Computed values

compound; symmetry; case; theory; result; experimental value
CSi3; R3m; -; SevenNet-0 (machine-learned potential); min. optical phonon freq. at Γ (imag. as negative) 160.6 1/cm; -
Fe2Si2O7; C2/c, no. 15; -; PBE+U; highest spin magnetic moment among all atomic sites 4.310 μB; -
PbFCl-type BaFI; -; ε_[110] = -0.75%, uniaxial; PBE+D3(BJ); average volume per atom 28.8 Å³ per atom; unstrained BaFI (P4/nmm): volume 28.74 Å³/atom (diffraction)
InAlSb2; R3m, no. 160; strained +4.5% in shear between [11-20] and [0001]; PBE+D3; min. optical phonon freq. at Γ (imag. as negative) 38.96 1/cm; -